| crystal | space group | case | experimental value | method | remark | result |
|---|---|---|---|---|---|---|
| KScBr<sub>4</sub> | Cmmm | applied [001]–[100] shear of +3% | - | DFT-LDA | doubtful | electron effective mass 1.42 m_e |
| trigonal Te | - | 1.5 GPa | Te (P3221) at ambient pressure: highest zone-centre phonon = 141 cm⁻¹ (Raman at room temperature) | DFT-LDA | without LO-TO splitting | highest zone-center phonon 125 cm-1 |
| Pb<sub>2</sub>TiSnO<sub>6</sub> | P4/mmm | fixed Ba<sub>2</sub>TiSnO<sub>6</sub> cell | - | r²SCAN | - | mean distance to the nearest neighbour 2.177 Å; mean distance from the Pb site to its 12 nearest neighbours 2.876 Å |
| diamond-cubic Ge | - | 1.5 GPa | Ge (Fd-3m) at ambient pressure: Poisson's ratio = 0.27 (298 K), longitudinal speed of sound = 5.41 km/s, transverse speed of sound = 3.18 km/s (298 K, quasi-isotropic); Ge (diamond, Fd-3m) at ambient pressure: Debye temperature = 370 K (0 K) | DFT-LDA | - | Poisson's ratio (Hill average) 0.234; longitudinal speed of sound in a polycrystal 5.213 km/s; transverse speed of sound in a polycrystal 3.072 km/s; elastic Debye temperature 362.3 K |
| GaAl<sub>2</sub>P<sub>3</sub> | P3m1 | - | - | GW (G0W0@PBE) | - | theoretical smallest direct gap 2.897 eV |
| AlBN2 | P3m1 | - | - | DFT-LDA | - | theoretical smallest direct gap 2.689 eV |
| NbC | Fm-3m | fixed HfC cell | - | r²SCAN | - | density of states within about 0.2 eV of the Fermi level 0.404 states/eV per atom; mean Fermi velocity 7.604 10⁵ m/s |
| AgLiS | Cmcm | - | - | DFT-LDA | - | mean electronic relative permittivity 7.250; long-wavelength refractive index (mean over directions) 2.692 |